- WLu₂Y₄O₁₂ [P1̄, no. 2]: PET-OMAD-S (machine-learned potential) average volume per atom 13 Å^3/atom
- CaO₂ (calcium peroxide) [C2/c, no. 15], biaxial ε∥ = -4.5%, (001) plane: DFT (PBEsol) average volume per atom 11 Å^3/atom
- Ir2CuPtAl4 [C222]: DFT-LDA average volume per atom 13 Å^3/atom
- PdPtTa₂ [Cmmm, no. 65], biaxial ε∥ = +0.5%, (001) plane: DFT (PBEsol) average volume per atom 16 Å^3/atom
- RuZr₂HfN₄ [P6̄m2, no. 187]: HSE06 hybrid DFT average volume per atom 11 Å^3/atom
- AgRbTe [P6̄m2, no. 187]: DFT-LDA average volume per atom 32 Å^3/atom
- CaTiF6 [Fm-3m]: DFT-LDA average volume per atom 17 Å^3/atom; vs experimental value: CaTiF6 (R-3m): volume = 16.99 Å³/atom (diffraction)
- B1 barium oxide, uniaxially strained by +1.6% along [001]: DFT (PBEsol) average volume per atom 21 Å^3/atom
- Pt₃IrCa₂ [R3̄m, no. 166]: AM05 average volume per atom 18 Å^3/atom
- 2H-niobium disulfide [P6₃/mmc, no. 194], uniaxially strained by +3% along [112̄0]: DFT-LDA average volume per atom 18 Å^3/atom
- SrCs₂F₄ [I4/mmm, no. 139], biaxial ε∥ = +0.5%, (001) plane: HISS+SOC average volume per atom 24 Å^3/atom
- Rb₂SeBr₄ [I4/mmm, no. 139], biaxial ε∥ = +2%, (110) plane: r2SCAN meta-GGA average volume per atom 39 Å^3/atom